Cs<sub>2</sub>Zn<sub>3</sub>F<sub>8</sub> in C2/m; HSE06; calculated least direct gap: 6.73 eV
BaSrZr<sub>2</sub>O<sub>6</sub> in I4mm; HSE06; calculated least direct gap: 4.81 eV; calculated band gap with spin-orbit coupling: 4.79 eV; density: 5.77 g/cm³; energy above competing phases: 26 meV/atom
Hg<sub>3</sub>ZnSe<sub>4</sub> in I-42m; HSE06; calculated least direct gap: 0.39 eV
Sr2InTaO6 in P21/c; HSE06; calculated least direct gap: 6.01 eV; calculated band gap with spin-orbit coupling: 5.84 eV [expt.: band gap = 3.84 eV (powder, diffuse reflectance)]
Li2ZnSnSe4 in I-42m; r2SCAN+rVV10; calculated least direct gap: 1.53 eV [expt.: Li2ZnSnSe4 (monoclinic, Pc): band gap = 1.87 eV]
CdSnSbP in Cc; HSE06; calculated least direct gap: 0.59 eV
Li<sub>2</sub>Cd<sub>2</sub>O<sub>3</sub> in C2/m; HSE06; calculated least direct gap: 1.82 eV
TlBiSe<sub>2</sub> in R-3m; HSE06; calculated least direct gap: 0.60 eV
BaTeS3 in Pnma; HSE06; calculated least direct gap: 3.00 eV; density: 4.11 g/cm³; energy above competing phases: -41 meV/atom
In<sub>2</sub>(CN<sub>2</sub>)<sub>3</sub> in R-3c; HSE06; calculated least direct gap: 3.37 eV
ErAgW2O8 in C2/m; HSE06 (remark: 4f levels left out); calculated least direct gap: 4.59 eV; calculated band gap with spin-orbit coupling: 4.48 eV
Mg<sub>2</sub>CdZnS<sub>4</sub> in I-42m; HSE06; calculated least direct gap: 3.47 eV
MgBeTe<sub>2</sub> in Pna2<sub>1</sub>; r²SCAN; calculated least direct gap: 2.96 eV
AgZn<sub>2</sub>InTe<sub>4</sub> in I-42m; HSE06; calculated least direct gap: 1.47 eV
CsK2Sc(PO4)2 in P-3m1; HSE06; calculated least direct gap: 6.28 eV
Lu<sub>3</sub>Au<sub>3</sub>Sb<sub>4</sub> in I-43d; HSE06; calculated least direct gap: 1.18 eV
GaAlN<sub>2</sub> in Pna2<sub>1</sub>; HSE06; calculated least direct gap: 4.25 eV
Y2TiO5 in Pnma; HSE06; calculated least direct gap: 3.94 eV
RhSnS in P21/c; HSE06; calculated least direct gap: 0.91 eV
CaMgZnAs<sub>2</sub> in P3m1; HSE06; calculated least direct gap: 1.56 eV; calculated band gap with spin-orbit coupling: 1.45 eV
grossular garnet Ca<sub>3</sub>Al<sub>2</sub>Si<sub>3</sub>O<sub>12</sub>; r2SCANh; calculated least direct gap: 6.85 eV; density: 3.62 g/cm³; energy above competing phases: -27 meV/atom [expt.: density = 3.61 g/cm³ (grossular garnet)]
CaTi<sub>4</sub>O<sub>9</sub> in P4/n; r²SCAN; calculated least direct gap: 3.05 eV
InSiS<sub>3</sub> in R-3; HSE06+D3; calculated least direct gap: 2.95 eV; density: 3.84 g/cm³; energy above competing phases: -1 meV/atom
BaBe2Si2O7 in Pmn21; HSE06; calculated least direct gap: 7.98 eV; calculated band gap with spin-orbit coupling: 7.64 eV
AgCuZnGeTe<sub>4</sub> in I-4; HSE06; calculated least direct gap: 0.35 eV; calculated band gap with spin-orbit coupling: 0.10 eV
Na<sub>6</sub>MgCl<sub>8</sub> Suzuki phase; HSE06; calculated least direct gap: 6.57 eV; density: 2.08 g/cm³; energy above competing phases: -7 meV/atom
CuGaGeTe4 in I-4; HSE06; calculated least direct gap: 1.24 eV; calculated band gap with spin-orbit coupling: 0.53 eV
EuSnI<sub>4</sub> in P2/c; HSE06; calculated least direct gap: 2.69 eV
CaSiO<sub>3</sub> in Imma; HSE06; calculated least direct gap: 5.99 eV
YSb3Se6 in P21/m; HSE06; calculated least direct gap: 1.23 eV
TiO2-II in Pbcn; r2SCANh; calculated least direct gap: 3.98 eV; density: 4.37 g/cm³; energy above competing phases: 9 meV/atom [expt.: density = 4.39 g/cm³ (srilankite); TiO2 (anatase, I41/amd): smallest direct gap = 3.5 eV]
CaY2Te4 in P2/m; HSE06; calculated least direct gap: 1.28 eV; density: 4.97 g/cm³; energy above competing phases: 10 meV/atom